Simulation summary

- CoNiCuAl in I-4m2, tetragonal: LAK electronic DOS in a window of about ±0.2 eV centered on the Fermi energy 0.625 states/eV per atom, average v_F 4.940 10⁵ m/s, spin polarization near E_F -49.16 %, maximum local spin moment 1.724 μB
- ordered In0.5Ga0.5N in P63mc, hexagonal, external pressure of 6 GPa: DFT-PBEsol calculated direct band gap 0.363 eV [experiment: In0.5Ga0.5N (alloy, wurtzite, P63mc): band gap = 1.75 eV (film, 295 K, optical absorption)]
- Ti3VO8 in Cm, monoclinic, biaxial ε_∥ = -0.5%, (001) plane: DFT-PBE (remark: doubtful: the gap is so narrow that the bands may be crossed or inverted) calculated band gap E_g 0.1 eV
- α-quartz germanium(IV) oxide in P3221, trigonal: PBE+D3(BJ) volume per atom 14 Å^3/atom [experiment: volume = 13.53 Å³/atom (diffraction)]
- HfRhGe in P-62m, hexagonal, +3% biaxial (10-10) strain at constant perpendicular cell length: DFT-r2SCAN mean distance to the closest neighbouring atom 2.639 angstrom, distance from hafnium to the closest atom in its first coordination shell 2.814 angstrom, distance from hafnium to the furthest atom in its first coordination sphere 3.476 angstrom
- Sn2Sb2Se5 in Cm, monoclinic, -1% [100] uniaxial strain: DFT-PBE strain energy 0.460 meV per atom, uniaxial normal stress (compression negative) -0.485 GPa
- SnC2Si9 in P3, +2% biaxial strain in the (0001) plane: DFT-PBE lattice parameter a 6.455 angstrom, lattice constant c 6.012 angstrom, D_calc 3.028 g/cm3, mean distance to the closest neighbouring atom 2.039 angstrom, distance from silicon to the closest atom in its first coordination shell 1.928 angstrom, distance from silicon to the furthest atom in its first coordination sphere 2.438 angstrom
- ordered SnS1.4Se0.6 in P3m1, trigonal, P3m1 site ordering, fraction of unlike pairs = 30%: PBEsol0 calculated band gap E_g 2.1 eV [experiment: SnS1.4Se0.6 (alloy, P-3m1): band gap = 1.8 eV (indirect absorption edge at 5-300 K)]
- SnGe3Se2Te2 in Pm: DFT (LDA) (remark: doubtful: it includes the strain energy of another functional's geometry) ΔE_f -0.2 eV/atom
- BeZn3Te4 in Cm, monoclinic, Cm site ordering, fraction of unlike pairs = 46%: DFT-PBE D_calc 5.400 g/cm3, mean distance to the closest neighbouring atom 2.554 angstrom, lattice parameter a 14.80 angstrom, unit cell dimension b 8.540 angstrom, lattice constant c 7.390 angstrom, conventional unit cell angle β 109.6 °
- YAu2 in I4/mmm, tetragonal, keeping the ScAu2 lattice: DFT-PBEsol mean distance to the closest neighbouring atom 2.868 angstrom, mean Y-site bond distance (CN = 10) 2.879 angstrom
- orthorhombic PtSi in Pnma, +3% uniaxial strain along [100]: DFT-r2SCAN electronic DOS in a window of about ±0.2 eV centered on the Fermi energy 0.252 states/eV per atom
- Li2BaTa2O7 in I4/mmm, tetragonal: PET-OMat-S (machine-learned potential) volume per atom 12 Å^3/atom
- BiBa2NbO6 in P4/mmm, tetragonal: MACE-MPA-0 (machine-learned potential) (remark: without LO-TO splitting) highest phonon wavenumber at q = 0 (without LO–TO splitting) 672 1/cm
- hcp Cu in P63/mmc, at 3 GPa: DFT-PBE (remark: without LO-TO splitting) highest phonon wavenumber at q = 0 (without LO–TO splitting) 281 1/cm
- Pt5Se4 in P21/c, monoclinic, biaxial ε_∥ = -4.5%, (001) plane: DFT-PBEsol volume per atom 18 Å^3/atom [experiment: unstrained Pt5Se4 (P21/c): volume = 18.35 Å³/atom (diffraction)]
- ZrTaF6 in Fm-3m, cubic: DFT (LDA) electronic DOS in a window of about ±0.2 eV centered on the Fermi energy 0.705 states/eV per atom, single-crystal elastic constant C11 307.9 GPa, single-crystal elastic constant C12 19.50 GPa, single-crystal elastic constant C44 -8.66 GPa
- β-mercury(II) sulfide in F-43m, cubic, keeping the CdS lattice: Stillinger-Weber (force field) bulk elastic modulus 71 GPa [experiment: unstrained HgS (phase not stated): bulk modulus = 68.6 GPa]
- ordered BaHf0.5Zr0.5O3 in Fm-3m, cubic, external pressure of 6 GPa: HSE06@PBE calculated band gap E_g 5.2 eV
- ordered CdS0.2Te0.8 in R3m, rhombohedral, -1.6% [11-20] uniaxial strain: Stillinger-Weber (force field) strain energy 1.558 meV per atom, uniaxial normal stress (compression negative) -0.975 GPa
- TiVS4, ultrathin sheet: DFT-PBEsol total magnetic moment per atom 0.1 μB per atom
- LaAl2Ge2 in P-3m1, +0.75% biaxial strain in the (0001) plane: DFT-PBE (remark: without LO-TO splitting) highest phonon wavenumber at q = 0 (without LO–TO splitting) 270 1/cm
- Ta3VO10 in Pm, monoclinic, external pressure of 15 GPa: DFT-r2SCAN distance from vanadium to the furthest atom in its first coordination sphere 1.716 angstrom, dilatation ΔV/V -6.237 %
- NbTiAlC in P3m1, trigonal: DFT-PBEsol calculated band gap E_g 0.0 eV
- Fe2Co4InSi in R-3m, rhombohedral: DFT-r2SCAN total magnetic moment per atom 1.4 μB per atom
- GaBP2 in R3m, rhombohedral, biaxial ε_∥ = -0.8%, (0001) plane: PET-OMat-S (machine-learned potential) lowest zone-center optical phonon frequency (negative if imaginary) 124.7 1/cm
- ordered Hf0.25Ti0.75O2 in Immm, orthorhombic, +2% axial strain along [010] at fixed cross-section: GFN1-xTB (tight binding) strain energy 2.947 meV per atom, uniaxial normal stress (compression negative) 4.726 GPa
- Al3B5N8 in Pm, monoclinic: PBE+D3(BJ) distance from nitrogen to the closest atom in its first coordination shell 1.379 angstrom, distance from nitrogen to the furthest atom in its first coordination sphere 1.589 angstrom
- Zn2SnO4 in Pbam, -0.5% biaxial strain in the (001) plane: DFT-r2SCAN average electron effective mass 0.21 m₀ [experiment: unstrained Zn2SnO4 (Fd-3m): electron mass = 0.23 m_e]
- Cu2ZnHfO4 in P-3m1, trigonal: DFT-PBE D_calc 6.915 g/cm3, mean distance to the closest neighbouring atom 1.903 angstrom, lattice parameter a 3.237 angstrom, lattice constant c 11.51 angstrom, mean Hf-site bond distance (CN = 6) 2.128 angstrom
- TaC in Fm-3m, on the lattice of VC: PET-OMat-S (machine-learned potential) polycrystalline P-wave velocity 8.074 km/s, transverse wave speed c_T in a polycrystalline solid 3.886 km/s, Debye temperature from elastic constants 625.2 K [experiment: unstrained TaC (NaCl type, Fm-3m): Debye temperature = 616 K (calorimetric)]
- RbCuTaN2 in P-4m2, tetragonal: MACE-MPA-0 (machine-learned potential) ΔE_f -0.3 eV/atom